PBE gives tetragonal MnCoPd3Ni3 (No. 115) (+3% (100) biaxial strain) a magnetization M of 1.07 Bohr magnetons per atom.

r2SCAN predicts that hexagonal Rb6MnO4 (No. 186) has a magnetization M of 0.00 Bohr magnetons per atom.

When MnAu2 (I4/mmm) is measured, the saturation moment per atom is 1.16 μB (in a saturating field, field-induced ferromagnetic state, above 20 kOe). PBEsol predicts that tetragonal MnAu2 (No. 139) has a magnetization M of 1.34 Bohr magnetons per atom.

vdW-DF-cx predicts that cubic MgCu3O4 (No. 215) (at 12 GPa) has a magnetization M of 0.00 Bohr magnetons per atom.

LDA gives TaCoAl2 (Fmmm) a magnetization M of 0.00 Bohr magnetons per atom.

PBE+U gives AgCrAs2O7 (C2) a magnetization M of 0.27 Bohr magnetons per atom.

r²SCAN+rVV10 gives tetragonal GdFe2Si2 (No. 139) (in the GdRu2Si2 lattice) a magnetization M of 2.21 Bohr magnetons per atom.

WC predicts that CoPdNi2 (I4/mmm) has a magnetization M of 0.87 Bohr magnetons per atom.

PBE gives Pd2Co7Sn3 (P3m1) a magnetization M of 0.79 Bohr magnetons per atom.

PBEsol predicts that FeAl (Pm-3m) (at 2.5 GPa) has a magnetization M of 0.33 Bohr magnetons per atom.

r2SCAN gives trigonal FeGe2SeTe2 (No. 156) (remark: not the ground state) a magnetization M of 0.66 Bohr magnetons per atom.

optB86b-vdW predicts that MnFePt2 (Pmmm) has a magnetization M of 0.00 Bohr magnetons per atom.

Measurements on Pd3Fe (Pm-3m) find a saturation moment per atom of 1.09 μB (Cu3Au type, 0 K, ordered state). PBE gives L12 Pd3Fe a magnetization M of 1.06 Bohr magnetons per atom.

Experiment gives Ni (Fm-3m) a saturation moment per atom of 0.606 μB (fcc, 0 K). WC gives cubic nickel (Ni) (No. 225) a magnetization M of 0.64 Bohr magnetons per atom.

r2SCAN predicts that CdMnGeO5 (C2/c) has a magnetization M of 0.38 Bohr magnetons per atom.

As measured, SrFe0.5Ni0.5O3 (alloy, Pm-3m) has a saturation moment per atom of 0.36 μB (5 K, SQUID magnetometry). PBEsol gives cubic Sr2FeNiO6 (No. 225) a magnetization M of 0.43 Bohr magnetons per atom.